Calculated properties

compound	space group	case	functional	remark	result	experiment
C10H12Br2CuN4O2	P-1	at 4 GPa	r2SCAN+D3(BJ)	without LO-TO splitting	highest zone-center phonon 3249 cm⁻¹	-
K3O4Sb	P-43n	-	GGA-PBEsol	doubtful	hole mass (harmonic mean over directions) 7.195 m_e	-
Ga3Al4P6As	R3m	+2.4% biaxial strain in the (0001) plane	r²SCAN	-	volume 21.5 Å³ per atom	-
GeSi2Sn	Pmm2	-	r²SCAN	-	lattice constant a 4.059 Å; lattice constant b 4.081 Å; lattice constant c 5.803 Å; density 4.276 g/cm³; mean distance to the nearest neighbour 2.453 Å; shortest distance from Ge to its first shell of neighbours 2.437 Å	-
SeSn2Te	Cm	-	HSE06	-	calculated band gap 0.70 eV	-
C6H4ClN3	P-1	at 1 GPa	B3PW91	-	calculated smallest direct gap 4.114 eV	-
S6Sn2W	R-3	-	HSE06	-	calculated band gap 0.00 eV	-
InO3Ti4	P6_3/mmc	-	MACE-MPA-0 (machine-learned potential)	-	elastic constant C44 72.12 GPa; Poisson's ratio (Hill average) 0.330; longitudinal speed of sound in a polycrystal 6.109 km/s; transverse speed of sound in a polycrystal 3.076 km/s; elastic Debye temperature 447.9 K	-
C5H12O4	I-4	at 8 GPa	HSE06+D3	-	electron effective mass 0.77 electron masses	-
MoNb2O8	Cmm2	-	HSE06	-	calculated smallest direct gap 2.929 eV; hole mass (harmonic mean over directions) 2.136 m_e	-
wadsleyite (dimagnesium silicate)	-	(001)-plane biaxial strain: +3.6%	GGA-PBEsol	-	volume 10.1 Å³ per atom	unstrained Mg2SiO4 (Imma): volume 9.61 Å³/atom (diffraction)
SSb2Se2	R3m	-	HSE06	doubtful: it includes the strain energy of another functional's geometry	formation energy -0.18 eV per atom	-